{"formula": "PtPdAgZn", "sg": "Pmmm", "xc": "DFT (PBEsol)", "lowest optical phonon at the zone centre (negative if imaginary) [cm⁻¹]": 101.4, "electron-phonon coupling constant λ": 0.225, "electrons' mean free path at 300 K [nm]": 18.91}
{"formula": "V3Cu4", "sg": "P6/mmm", "xc": "hybrid DFT (HSE06)", "volume [Å³ per atom]": 12.7}
{"formula": "GePb2Te3", "sg": "P-3m1", "case": "at 4 GPa", "xc": "DFT (PBEsol)", "lowest optical phonon at the zone centre (negative if imaginary) [cm⁻¹]": 58.49}
{"formula": "tin sesquiselenide", "sg": "C2/m", "xc": "r2SCAN+D3(BJ)", "lattice constant a [Å]": 6.922, "lattice constant b [Å]": 3.990, "lattice constant c [Å]": 9.689, "density [g/cm³]": 6.059, "mean distance to the nearest neighbour [Å]": 2.774, "mean distance from Se to its 3 nearest neighbours [Å]": 2.799}
{"formula": "SrMgGe", "sg": "Pnma", "xc": "DFT (r2SCAN)", "remark": "without LO-TO splitting", "highest zone-center phonon [cm⁻¹]": 252}
{"formula": "ordered Cd0.125Hg0.5Zn0.375Te", "sg": "R3m", "xc": "r2SCAN+D3(BJ)", "remark": "doubtful: it includes the strain energy of another functional's geometry", "formation energy [eV per atom]": -0.33}
{"formula": "Li2SrPbBi2", "sg": "P-3m1", "xc": "DFT (PBEsol)", "volume [Å³ per atom]": 27.1}
{"formula": "AuSn2In", "sg": "I4/mmm", "xc": "mBEEF", "formation energy [eV per atom]": 0.06}
{"formula": "B5P3BiSb", "sg": "R3m", "xc": "r2SCAN+SOC", "remark": "doubtful: it includes the strain energy of another functional's geometry", "formation energy [eV per atom]": 0.15}
{"formula": "Nb2S", "sg": "P4/nmm", "case": "+3% uniaxial strain along [110]", "xc": "GFN1-xTB (tight binding)", "remark": "doubtful: it relaxed to a cell whose proportions differ from the given one's by over 8%", "theoretical band gap [eV]": 0.00}
{"formula": "Ga4B2PSb5", "sg": "P3m1", "xc": "r2SCAN0", "remark": "doubtful", "theoretical band gap [eV]": 0.99}
{"formula": "high-temperature tetragonal niobium oxide phosphate", "case": "-0.8% biaxial strain in the (100) plane", "xc": "DFT (r2SCAN)", "lowest optical phonon at the zone centre (negative if imaginary) [cm⁻¹]": -55.74}
{"formula": "ScPt2Zn3", "sg": "P6/mmm", "xc": "DFT (PBEsol)", "elastic constant C33 [GPa]": 292.9, "elastic constant C44 [GPa]": 52.81, "Drude plasma energy (mean over directions) [eV]": 6.162, "Drude plasma energy (in the basal plane) [eV]": 5.017, "Drude plasma energy (along c) [eV]": 7.973, "resistivity times mean free path, ρλ (mean over directions) [10⁻¹⁶ Ω m²]": 9.530}
{"formula": "beryllium silicon nitride", "sg": "I-42d", "xc": "DFT (r2SCAN)", "formation energy [eV per atom]": -1.37}
{"formula": "WNb2S2Se4", "sg": "P3m1", "xc": "rVV10", "density of states within about 0.2 eV of the Fermi level [states/eV per atom]": 0.567, "shear modulus (Hill average) [GPa]": 28.80, "Young's modulus (Hill average) [GPa]": 71.49, "elastic constant C11 [GPa]": 136.3, "elastic constant C12 [GPa]": 23.82, "elastic constant C13 [GPa]": 20.47}
{"formula": "HfTi2", "sg": "P6/mmm", "xc": "hybrid DFT (HSE06)", "theoretical band gap [eV]": 0.00}
{"formula": "NaBaScWO6", "sg": "F-43m", "xc": "vdW-DF2", "lowest optical phonon at the zone centre (negative if imaginary) [cm⁻¹]": -37.22}
{"formula": "MgHg3RhNi", "sg": "C2/m", "case": "at 12 GPa", "xc": "DFT (r2SCAN)", "theoretical band gap [eV]": 0.00}
{"formula": "boron nitride", "sg": "P-6m2", "case": "+1.5% uniaxial strain along [0001]", "measured": "unstrained BN (hexagonal, AA' stacking, P63/mmc): highest zone-centre phonon 1367 cm⁻¹ (infrared spectroscopy)", "xc": "vdW-DF-cx", "remark": "without LO-TO splitting", "highest zone-center phonon [cm⁻¹]": 1386}
{"formula": "BaTaNbO6", "sg": "Cm", "xc": "MACE-MPA-0 (machine-learned potential)", "transverse speed of sound in a polycrystal [km/s]": 2.617, "elastic Debye temperature [K]": 343.0}
{"formula": "W8Al3C", "sg": "P422", "xc": "AM05", "remark": "doubtful: it includes the strain energy of another functional's geometry", "formation energy [eV per atom]": 0.29}
{"formula": "Bi2OS2", "sg": "P4/nmm", "case": "+4.5% shear strain between [001] and [100]", "measured": "Bi2OS2 (P4/nmm): optical gap 0.99 eV (from a Tauc plot that assumes a direct transition, at an unstated temperature, by diffuse reflectance, on a powder)", "xc": "r2SCAN+D3(BJ)+SOC", "theoretical band gap [eV]": 0.51}
{"formula": "MnPt2", "sg": "Immm", "xc": "MACE-MPA-0 (machine-learned potential)", "remark": "not the ground state", "lowest optical phonon at the zone centre (negative if imaginary) [cm⁻¹]": 80.60}
{"formula": "NaLiCdSnS3Se", "sg": "P1", "xc": "DFT (PBEsol)", "mean electronic relative permittivity": 5.165, "long-wavelength refractive index (mean over directions)": 2.273}
{"formula": "MgZnIn4O8", "sg": "F-43m", "xc": "DFT (r2SCAN)", "lowest optical phonon at the zone centre (negative if imaginary) [cm⁻¹]": 83.14, "mean lattice thermal conductivity at 300 K [W/(m K)]": 18.40, "mean lattice thermal conductivity at 300 K with a single isotope of each element [W/(m K)]": 18.51}
{"formula": "ZrMoS4", "sg": "Pm", "case": "+1.5% biaxial strain in the (001) plane", "xc": "r2SCAN+D3(BJ)", "lattice constant a [Å]": 5.997, "lattice constant b [Å]": 3.388, "lattice constant c [Å]": 6.265, "density [g/cm³]": 4.330, "mean distance to the nearest neighbour [Å]": 2.458, "shortest distance from Mo to its first shell of neighbours [Å]": 2.435}
{"formula": "NbNi2", "sg": "Immm", "case": "+3.6% biaxial strain in the (001) plane, other dimensions held", "xc": "DFT (PBEsol)", "density of states within about 0.2 eV of the Fermi level [states/eV per atom]": 0.774, "mean Fermi velocity [10⁵ m/s]": 3.632, "energy relative to the unstrained cell [meV/atom]": 45.92, "mean in-plane stress, positive in tension [GPa]": 14.85}
{"formula": "Ni3Ag2Bi", "sg": "P-6m2", "xc": "revTPSS", "remark": "doubtful: it includes the strain energy of another functional's geometry", "formation energy [eV per atom]": 0.28}
{"formula": "Ti2MoNbC4", "sg": "P4mm", "xc": "PET-MAD-S 1.6 (machine-learned potential)", "bulk modulus [GPa]": 259}
{"formula": "CsLi2AsBr6", "sg": "R-3", "xc": "DFT (r2SCAN)", "static dielectric constant": 11.2}
{"formula": "Pd3In2Ge", "sg": "P6/mmm", "xc": "hybrid DFT (HSE06)", "remark": "without LO-TO splitting", "highest zone-center phonon [cm⁻¹]": 264}
{"formula": "Ca3Ga2As4", "sg": "C2/c", "xc": "DFT (PBEsol)", "volume [Å³ per atom]": 23.7}